Simulation summary

In the lab, unstrained C6I6 (P21/c) shows a volume of 25.07 Å³/atom (100 K, diffraction).
Q: What does HSE06+D3 give for hexaiodobenzene (C$_{6}$I$_{6}$) ((001)-plane biaxial strain: -1.5%)?
A: The volume is 26.4 Å³/atom.

Task: estimate the DFT-r2SCAN result for Zr$_{2}$Ti$_{2}$CrN$_{5}$ (Cm, No. 8) (all spins aligned parallel).
Answer: magnetization M 0.25 μ_B/atom

Task: estimate the M06-SX result for MgHg$_{5}$Te$_{6}$ (P3m1, No. 156) (+1.5% [11$\bar{2}$0] uniaxial strain).
Answer: computed energy gap 0.36 eV

Q: What does MACE-MPA-0 (machine-learned potential) give for PtRh3Al4 (Im-3m)?
A: The lowest optical phonon frequency at Γ (imaginary shown as negative) is 90.77 1/cm.

Task: estimate the r2SCAN+SOC result for Hf$_{2}$VSi$_{2}$Ge (Cmmm, No. 65).
Answer: volume 16.2 Å³/atom

Task: estimate the DFT-PBEsol result for Fe$_{8}$Co$_{4}$SiGe$_{3}$ (P$\bar{4}$3m, No. 215).
Answer: bulk modulus B 232 GPa

Q: What does SevenNet-l3i5 (machine-learned potential) give for SnPtO$_{4}$ (Cmmm, No. 65)?
A: The volume is 12.0 Å³/atom.

Q: What does DFT-r2SCAN give for MgHg4Zn3S8 (P3m1)?
A: The computed energy gap is 0.86 eV.

Task: estimate the DFT-r2SCAN result for Pd$_{4}$Cu$_{3}$Ge (I4/mmm, No. 139) ((001)-plane biaxial strain: -1.2%).
Answer: near-Fermi-level density of states (DOS, window half-width ≈ 0.2 eV) 0.331 states/eV per atom, energy relative to the unstrained structure 2.161 meV atom⁻¹ and average of the two in-plane principal stresses (tension taken as positive) -1.664 GPa

Task: estimate the DFT-r2SCAN result for HgMnSeTe (P3m1, No. 156).
Answer: volume 30.8 Å³/atom

Task: estimate the evGW0@PBEsol result for LaSeO (Cmce, No. 64).
Answer: strong-absorption edge at α = 10 × 10⁴ cm⁻¹ 4.108 eV, reflectivity at 589 nm 17.09 %, real part of the complex refractive index at 589 nm 2.409, imaginary part of the refractive index at 589 nm 0.000, real part of the complex refractive index at 193 nm 2.197 and imaginary part of the refractive index at 193 nm 1.209

Task: estimate the DFT-HSE06 result for Pb4STe3 (P4/mmm) (+2% uniaxial strain along [001]).
Answer: unit cell dimension a 4.520 angstrom, c-axis length 13.04 angstrom, density 7.755 g cm⁻³, ⟨d$_{NN}$⟩ 3.143 angstrom, shortest Te–neighbor distance in the first coordination shell 3.196 angstrom and maximum distance from Te to its first-shell neighbors 3.467 angstrom